C14H26CoO6 (P-1): theory against experiment

Volume. Calculations give 8.14 Å³/atom with r2SCAN+rVV10. In the lab it is 8.88 Å³/atom (298 K, diffraction).